{"compound": "Al1 As10 Ga1 In8", "space_group": "Cm, No. 8", "method": "r2SCAN", "mean distance from Al to its 4 nearest neighbours [Å]": 2.486, "mean distance from Ga to its 4 nearest neighbours [Å]": 2.491}
{"compound": "Cr1 Pt3 Ru2", "space_group": "Amm2, No. 38", "method": "PET-OMat-S (machine-learned potential)", "transverse speed of sound in a polycrystal [km/s]": 2.488, "elastic Debye temperature [K]": 341.9}
{"compound": "CuAl2-type AgIn2", "lab value": "volume = 22.17 Å³/atom (diffraction)", "method": "SG4", "volume [Å³/atom]": 21.7}
{"compound": "Ga1 La4 Zn3", "space_group": "R-3m, No. 166", "method": "r2SCAN", "density of states within about 0.4 eV of the Fermi level [states/eV per atom]": 0.905, "shear modulus (Hill average) [GPa]": 26.51, "Young's modulus (Hill average) [GPa]": 67.62, "elastic constant C11 [GPa]": 91.93, "elastic constant C12 [GPa]": 32.30, "elastic constant C13 [GPa]": 26.42}